DFT results

According to PBEsol, tungsten monosulfide (WS) (I4_1md, tetragonal) has a volume of 14.2 Å³ per atom.

According to SCAN+rVV10, HSF (P2_12_12_1, orthorhombic) (remark: doubtful: it relaxed to a cell whose proportions differ from the given one's by over 8%) has a volume of 11.8 Å³ per atom.

According to r2SCAN, LaLuO3 (Pnma) has a volume of 14.6 Å³ per atom.

At the OFR2 level, SrHg2Ge2 (I4/mmm, tetragonal) shows a volume of 24.3 Å³ per atom.

According to MACE-MPA-0 (machine-learned potential), silver metaborate (AgBO2) (C2/m, monoclinic) has a volume of 13.4 Å³ per atom.

According to PBEsol, Sc3Pt2Al (Immm, orthorhombic) has a volume of 18.5 Å³ per atom.

According to HSE06, GaSnSb (P-3m1, trigonal) (uniaxially strained by +1.5% along [1-100]) has a volume of 31.6 Å³ per atom.

At the PET-OMat-S (machine-learned potential) level, W2Ru3Ir3 (P-6m2) shows a volume of 14.5 Å³ per atom.

At the SCAN+rVV10 level, CsNaMg2P2 (P4mm, tetragonal) shows a volume of 26.6 Å³ per atom.

At the PBEsol level, In4PAsSb2 (I-4, tetragonal) shows a volume of 30.4 Å³ per atom.

According to PET-MAD-S 1.6 (machine-learned potential), Pb2SnSSe2 (P-3m1) (+1% biaxial strain in the (10-10) plane) has a volume of 28.2 Å³ per atom.

According to HSE06, cubic perovskite BZO has a volume of 14.7 Å³ per atom. In experiments on it, the volume is 14.73 Å³/atom (diffraction).

According to HSE06, SrNiSi2 (R3m, rhombohedral) has a volume of 19.3 Å³ per atom.

According to MACE-MPA-0 (machine-learned potential), WMoAl2 (Pm, monoclinic) has a volume of 15.1 Å³ per atom.

At the PBEsol level, MgAl2GeN4 (I-42m) shows a volume of 11.1 Å³ per atom.

According to r2SCAN, HfZr4 (Immm) (+1% biaxial strain in the (010) plane) has a volume of 23.2 Å³ per atom.

At the LDA level, Ru2InSn (P4/mmm, tetragonal) shows a volume of 15.8 Å³ per atom.

According to r2SCAN, TaNbCu3Al3 (P4mm, tetragonal) (under biaxial strain of -1.5% in the (001) plane) has a volume of 14.4 Å³ per atom.

At the mBEEF level, Ga4Sb3P (P-43m, cubic) shows a volume of 26.4 Å³ per atom.

According to r2SCAN, K2SrCdCl6 (Fm-3m, cubic) has a volume of 31.6 Å³ per atom.

According to HSE06, SnGe5Si2 (Cmm2, orthorhombic) (under biaxial strain of +4.5% in the (001) plane) has a volume of 24.8 Å³ per atom.

At the PBEsol level, YCuTe2 (P3m1) shows a volume of 27.1 Å³ per atom.

According to r²SCAN+SOC, ZrIr (Cmcm, orthorhombic) has a volume of 17.7 Å³ per atom. Experimentally, ZrIr (Pm-3m) has a volume of 18.26 Å³/atom (diffraction).

At the SevenNet-0 (machine-learned potential) level, CuLi (Pm-3m, cubic) shows a volume of 12.6 Å³ per atom.

At the rigid-ion Morse (force field) level, LiFeTi2O6 (R3, rhombohedral) (remark: not the ground state) shows a volume of 10.1 Å³ per atom.

According to r2SCAN, NaScAg2Cl6 (R3, rhombohedral) (under biaxial strain of -0.75% in the (0001) plane) has a volume of 23.8 Å³ per atom.

According to PBEsol, Ca3Cd2Al (P4/mmm, tetragonal) has a volume of 26.1 Å³ per atom.

At the PBEsol level, SrRuNi (Imma, orthorhombic) shows a volume of 17.4 Å³ per atom.

According to rev-vdW-DF2, MgCdSn2Sb4 (I-4) has a volume of 36.3 Å³ per atom.

According to PBEsol, ZnHOF (Pmn21) has a volume of 9.0 Å³ per atom. Experimentally, ZnHOF (Pnma) has a volume of 9.38 Å³/atom (diffraction).

According to LDA, chalcopyrite MgSiP2 (I-42d) has a volume of 20.3 Å³ per atom. Experiment gives it a volume of 20.65 Å³/atom (diffraction).

At the PET-OMAD-S+D3(BJ) (machine-learned potential) level, mercury gallium selenide (HgGa2Se4) (P-42m, tetragonal) shows a volume of 24.3 Å³ per atom.